We ran PBEsol on hexagonal zirconium nitride (P6$_{3}$/mmc, #194) and found that its cell volume per atom is 12 Å³/atom. As measured, ZrN (Fm-3m) has a volume of 11.99 Å³/atom (diffraction).
We ran r²SCAN on Ba4Pt5Cd (C2/m) and found that its cell volume per atom is 26 Å³/atom.
When triclinic Ho$_{13}$Cr$_{5}$Sb$_{6}$O$_{42}$ (P1, #1) is calculated with r2SCAN+U, the cell volume per atom is 12 Å³/atom.
We ran r²SCAN on orthorhombic Hf$_{2}$BeB (Amm2, #38) and found that its cell volume per atom is 14 Å³/atom.
We ran r²SCAN on trigonal Fe$_{4}$GaGeTe$_{3}$ (P-3m1, #164) and found that its cell volume per atom is 23 Å³/atom.
When orthorhombic CaDy$_{2}$Ta$_{2}$WN$_{6}$ (Cmcm, #63) is calculated with r²SCAN, the cell volume per atom is 12 Å³/atom.
When BaSrAuP (F-43m) is calculated with r2SCAN+rVV10, the cell volume per atom is 28 Å³/atom.
When orthorhombic Sr$_{18}$NiTi$_{6}$Si$_{2}$O$_{36}$ (Fmmm, #69) is calculated with r²SCAN, the cell volume per atom is 13 Å³/atom.
We ran r²SCAN on orthorhombic LuBiTe$_{3}$ (Fddd, #70) and found that its cell volume per atom is 37 Å³/atom.
We ran r²SCAN on tetragonal Li$_{2}$BaCd$_{4}$ (I4/mmm, #139) and found that its cell volume per atom is 25 Å³/atom.
We ran r2SCAN+U on cubic Cu$_{3}$Hf$_{2}$Nb$_{2}$O$_{12}$ (Pn-3, #201) and found that its cell volume per atom is 12 Å³/atom.
When orthorhombic ordered InAs$_{0.6}$P$_{0.4}$ (Imm2, #44) is calculated with r2SCAN+rVV10, the cell volume per atom is 27 Å³/atom.